formula	space group	system	theory	volume [Å³/atom]	measured
ordered Hf0.5Ti0.5Si	P2_1/m, no. 11	-	PET-OMat-S (machine-learned potential)	16	-
NbWSe4	P-6m2, no. 187	-	GFN1-xTB (tight binding)	18	-
α-SnSe	Pnma	-	rev-vdW-DF2	27	SnSe (Fm-3m): volume = 27.27 Å³/atom (diffraction)
HfZrSn2O8	P2_1, no. 4	2 + 2 superlattice	PBEsol	12	-
Y2Nb2N4SeS	P3m1, no. 156	2 + 2 superlattice	PBEsol	15	-
SnSiO4	F-43m	-	PBEsol	22	-
CuTaO3	R-3c, no. 167	-	MACE-MPA-0 (machine-learned potential)	11	-
cubic GaSb	-	-	PET-MAD-S 1.6 (machine-learned potential)	29	-
Hf3ZrSiCN2	P1, no. 1	2 + 2 superlattice	PBEsol	14	-
BaCaZr2O6	Amm2, no. 38	-	r2SCAN	15	-
Ni4SbPAs2	Pmm2, no. 25	1 + 1 superlattice	PET-OMat-S (machine-learned potential)	15	-
TiSe2	I-42d, no. 122	-	PW91	31	TiSe2 (P-3m1): volume = 21.60 Å³/atom (diffraction)
IrPd	P4/mmm, no. 123	1 + 1 superlattice	PBEsol	14	-
Mg2SnSiO6	R3, no. 146	-	MACE-MPA-0 (machine-learned potential)	10	-
K2Cu2MnCdS4	P-4m2, no. 115	1 + 1 superlattice	PBEsol	21	-
SiC3	P-4m2, no. 115	-	PBEsol+D3	8	-
HfCo2Si	P4/mmm, no. 123	-	PBEsol	12	-
SnSi2GeO8	P-4m2, no. 115	2 + 2 superlattice	PBEsol	21	-
Ga2Al2Se3S3	P1	1 + 1 superlattice	PBE	25	-
ZrTiWN3	P3m1, no. 156	-	r2SCAN	10	-
WAlN2	P3m1, no. 156	-	LDA	11	-
La3Pb	Pm-3m, no. 221	-	PBEsol	31	-
MgCdZn2O4	P4/mmm, no. 123	1 + 1 superlattice	PW91	11	-
Cs2Sn2IBrCl4	P4/mmm, no. 123	1 + 1 superlattice	PET-MAD-S 1.6 (machine-learned potential)	38	-
hexagonal InN	-	-	PET-OMAD-S (machine-learned potential)	16	volume = 15.39 Å³/atom (diffraction)
Pd2Fe2CoPtNi2	Pmmm, no. 47	1 + 1 superlattice	MACE-MPA-0 (machine-learned potential)	13	-
SiC	P-6m2, no. 187	-	rev-vdW-DF2	14	SiC (R3m): volume = 10.36 Å³/atom (diffraction)
Y2Au2SnGe	P3m1, no. 156	1 + 1 superlattice	r2SCAN	22	-
ordered HfBr1.5Cl1.5	P-62m, no. 189	-	rev-vdW-DF2	28	-
GaAlAsP	Pc, no. 7	2 + 2 superlattice	GFN1-xTB (tight binding)	22	-
ScAu3	P63/mmc	-	PBE	18	-
ordered Cd0.5Hg0.5Se	P3m1, no. 156	2 + 2 superlattice	PET-OMAD-S+D3(BJ) (machine-learned potential)	28	-